Simulation summary

| formula | space group | lab value | method | remark | result |
|---|---|---|---|---|---|
| rhombohedral ZrRb3BBr10 | R3m | - | r²SCAN | - | atomic volume 45.5 Å³/atom |
| cubic AlCs3Cl6 | Fm-3m | - | r2SCAN+rVV10 | - | atomic volume 33.3 Å³/atom |
| hexagonal ordered ThSe1.5S0.5 | P-62m | - | r2SCAN+rVV10 | - | mass density 8.32 g/cm³; formation energy with respect to competing phases 14 meV/atom; cohesive energy 6.11 eV/atom |
| tetragonal NbLaSiO | P4/nmm | - | r²SCAN | - | mass density 5.69 g/cm³; formation energy with respect to competing phases 210 meV/atom; cohesive energy 6.23 eV/atom; density of states at the Fermi level 0.28 per eV per atom |
| alpha-GeSe | - | smallest direct gap = 1.21 eV (orthorhombic layered, 300 K, photoreflectance) | G₀W₀@r2SCAN | - | smallest direct energy gap from single-shot GW with r²SCAN orbitals and eigenvalues 1.53 eV; smallest vertical gap minus band gap by single-shot GW on r2SCAN orbitals 0.00 eV |
| RbInH4 | I41/a | - | r²SCAN | - | mass density 3.04 g/cm³; formation energy with respect to competing phases 33 meV/atom; cohesive energy 2.21 eV/atom |
| orthorhombic SbB2O4F | Pmn21 | - | r2SCANh | - | atomic volume 13.2 Å³/atom |
| C14 Laves phase Ru2Lu | - | - | r²SCAN | - | formation energy from the elements -0.39 eV/atom |
| monoclinic ReTlO4 | C2/m | - | r2SCAN+rVV10 | - | formation energy from the elements -1.65 eV/atom |
| BaCdBi2 | I4/mmm | - | r²SCAN | - | magnetic moment per atom 0.00 μB per atom |
| monoclinic HfTeSe | Cm | - | HSE | - | calculated energy gap 0.51 eV |
| rhombohedral Hf3Au3NaO8 | R-3m | - | r²SCAN | - | formation energy from the elements -2.36 eV/atom |
| NbIn9 | P4/nmm | - | r²SCAN | - | magnetic moment per atom 0.00 μB per atom |
| neltnerite (Mn6CaSiO12) | - | - | r2SCAN+U | the magnetic order is undecided | magnetic moment per atom 1.20 μB per atom |
| hexagonal SrAlO4B | P-6 | - | r²SCAN | - | formation energy from the elements -3.08 eV/atom |
| Rb2Cu2TiSe4 | P42/mcm | - | GGA-PBE | - | magnetic moment per atom 0.00 μB per atom |